DFT results

Within HSE06 hybrid DFT, GaRhF₆ (R3̄, rhombohedral) is found to have a total magnetic moment per atom of 0.0 μ_B/atom.

ThSn₂ (Cmcm, orthorhombic) was studied in DFT (PBE), where its total magnetic moment per atom equals 0.0 μ_B/atom.

neodymium phosphate (NdPO₄) (C222, orthorhombic) was studied in a learned potential, on slabs that it relaxed and DFT didn't, where its ⟨γ⟩_Wulff (MLIP-relaxed slabs, not DFT-relaxed) equals 0.75 J m-2, its Wulff area fraction of the main facet family from slabs relaxed with a machine-learning potential but not with DFT equals 39 %, its flatness of the equilibrium crystal shape from slabs relaxed with a machine-learning potential rather than DFT equals 1.07, its Wulff shape elongation (MLIP-relaxed slabs, no DFT relaxation) equals 2.31 and its equilibrium morphology sphericity (slabs optimised by ML potential, not by DFT) equals 0.79.

Within DFT (PBE), La₃Si (I4/mmm, tetragonal) is found to have a total magnetic moment per atom of 0.0 μ_B/atom.

the KAu₅(101̄0) surface (P6/mmm, hexagonal) was studied in DFT (PBE), where its work function φ equals 3.2 eV.

Within r2SCAN+D4, GeTe (Pnma) is found to have a layer exfoliation energy of 21.3 meV/Å².

the ThIr₂Si₂(103) surface (I4/mmm, tetragonal) was studied in r2SCAN meta-GGA, where its surface energy σ equals 1.7 J m-2.

Within PET-MAD, on a structure that it relaxed and DFT didn't, the MgRh₆As₄(101̄1) surface (P6̄m2, hexagonal) is found to have an E_ads(N) (MLIP relaxation and energy) of 0.90 eV, an E_ads(O) (MLIP relaxation and energy) of 0.25 eV and a ΔE_ads(N*) − ΔE_ads(O*) (MLFF energies, MLFF-optimised structures) of 0.65 eV.

TlGaF6 (R-3) was studied in r2SCAN meta-GGA, where its total magnetic moment per atom equals 0.0 μ_B/atom.

Within optB86b-vdW, 3R-niobium diselenide (R3m, rhombohedral) is found to have an atomic volume of 22 Å^3/atom. As measured, it has a volume of 21.62 Å³/atom (diffraction).

Within r2SCAN meta-GGA, Rh₇Si₆Te₈ (P2₁/c, monoclinic) is found to have a D_calc of 7.71 g cm⁻³, an energy relative to competing phases of 22 meV per atom, a cohesive energy Ec of 4.55 eV/atom and a density of states at the Fermi level of 0.26 per eV per atom.

Within r2SCAN meta-GGA, lanthanum niobate (LaNbO₄) (I4₁/amd, tetragonal) is found to have a formation enthalpy of -3.3 eV/atom.

the Li₂PbCl₆(0001) surface (R3̄, rhombohedral) was studied in band alignment in G0W0 (on r2SCAN's bands), where its E_vac − E_VBM at the G0W0 level equals 9.78 eV and its electron affinity χ of the lowest-energy surface from G_0W_0 equals 5.81 eV.

Al2O3: α-Al2O3 with 1 C and 2 Ga added, and 1 Al and 1 O removed, in charge state −1, structure b573f1 was studied in PBEsol, where its ΔE vs. initial structure equals -1.18 eV.

TlSi₃As₃ (Pbam, orthorhombic) was studied in r2SCAN+rVV10, where its formation enthalpy equals -0.1 eV/atom.

Pt₂BiSb (P6̄m2, hexagonal) was studied in r2SCAN+rVV10, where its total magnetic moment per atom equals 0.0 μ_B/atom.

Be₂Al₂SnO₇ (R32, rhombohedral) was studied in r2SCAN+rVV10, averaged at 300 K, where its mean hole effective mass mh* equals 3.30 m_0.

Within golden rule with model ε(q) on k·p from HSE with spin-orbit coupling, exact exchange interpolated by composition, Ga2AsSb at −2% strain is found to have a log10 of the direct electron Auger coefficient Cn of -32.38 cm⁶/s and a log₁₀ C_hhe (direct) of -29.07 cm⁶/s.

WGa₄ (Im3̄m, cubic) was studied in r2SCAN meta-GGA, where its D_calc equals 7.70 g cm⁻³, its energy relative to competing phases equals -91 meV per atom, its cohesive energy Ec equals 3.96 eV/atom and its density of states at the Fermi level equals 0.04 per eV per atom.

Th₂Ge₂Sb (I4/mmm, tetragonal) was studied in r2SCAN+rVV10, where its total magnetic moment per atom equals 0.0 μ_B/atom.

the Sc₃RuPt₂Sn₃(112̄1) surface (P6̄2m, hexagonal) was studied in RPBE, where its RPBE adsorption energy of C equals 2.50 eV.

ZnSbO2Br (Cmcm) was studied in r2SCAN+D4, where its total magnetic moment per atom equals 0.0 μ_B/atom.

Within r2SCAN+rVV10, La₂CCl₂ (Immm, orthorhombic) is found to have a formation enthalpy of -1.7 eV/atom.

LaNiGe3 (I4mm) was studied in r2SCAN meta-GGA, where its total magnetic moment per atom equals 0.0 μ_B/atom.